Calculated properties

* PbSeO3 [P21/m], sheet, 1 layer: HSE06@PBE calculated smallest valence-to-conduction band gap at the same k-point 5.011 eV; vs measured: bulk PbSeO3 (P21/m): band gap 3.17 eV
* Si3GeSn2(100) surface [Imm2, #44], 4.1 Å slab, dangling bonds saturated with H: GLLB-SC calculated smallest valence-to-conduction band gap at the same k-point 2.275 eV
* vacancy-ordered double perovskite cesium hexachlorostannate(IV): HSE06@PBE calculated smallest valence-to-conduction band gap at the same k-point 3.994 eV; vs measured: optical gap 4.66 eV (diffuse reflectance)
* In2SeS [R3m, #160], isolated sheet, 2L: HSE06@PBE calculated smallest valence-to-conduction band gap at the same k-point 1.854 eV